Simulation summary

tetragonal Ge3Si2 in I4_1/amd, no. 141
functional: DFT (r2SCAN)
remark: without LO-TO splitting
highest optical phonon frequency at Γ: 473 cm⁻¹

orthorhombic silicon carbide (SiC) in Imm2, no. 44, P = 4 GPa
functional: DFT (r2SCAN)
remark: without LO-TO splitting
highest optical phonon frequency at Γ: 912 cm⁻¹
experiment: SiC (3C (zinc blende), F-43m) at ambient pressure: highest zone-centre phonon = 797.5 cm⁻¹ (292 K, FTIR reflectance)

Sc2GaAl2N5 in R3m
functional: r²SCAN+D3(BJ)
remark: without LO-TO splitting
highest optical phonon frequency at Γ: 764 cm⁻¹

RaMgPH in P3m1, -0.5% biaxial strain in the (0001) plane
functional: hybrid DFT (HSE06)
remark: without LO-TO splitting
highest optical phonon frequency at Γ: 1027 cm⁻¹

B2 IrAl in Pm-3m
functional: DFT-PBEsol
remark: without LO-TO splitting
highest optical phonon frequency at Γ: 294 cm⁻¹

monoclinic Ge3Si3C2 in Cm, no. 8
functional: DFT-PBEsol
remark: without LO-TO splitting
highest optical phonon frequency at Γ: 743 cm⁻¹

tetragonal SrLu2S2H4 in I4/mmm, no. 139, +0.5% [100] uniaxial strain
functional: hybrid DFT (HSE06)
remark: without LO-TO splitting
highest optical phonon frequency at Γ: 1131 cm⁻¹

tetragonal magnesium selenide (MgSe) in P4_2/mnm, no. 136, +1.6% biaxial strain parallel to (100)
functional: GAM
remark: without LO-TO splitting
highest optical phonon frequency at Γ: 288 cm⁻¹

cubic TiNi4Au in F-43m, no. 216
functional: hybrid DFT (HSE06)
remark: without LO-TO splitting
highest optical phonon frequency at Γ: 406 cm⁻¹

cristobalite-type AlPO4 in I-4
functional: DFT (r2SCAN)
remark: without LO-TO splitting
highest optical phonon frequency at Γ: 1124 cm⁻¹

2H-vanadium disulfide
functional: r²SCAN+D3(BJ)
remark: without LO-TO splitting
highest optical phonon frequency at Γ: 445 cm⁻¹
experiment: VS2 (P-3m1): highest zone-centre phonon = 390 cm⁻¹ (powder, 5 K, far-infrared absorption in a CsI pellet)

tetragonal AgHg2AlTe4 in I-42m, no. 121, P = 1.5 GPa
functional: PET-MAD-S 1.6+D3(BJ) (machine-learned potential)
remark: without LO-TO splitting
highest optical phonon frequency at Γ: 311 cm⁻¹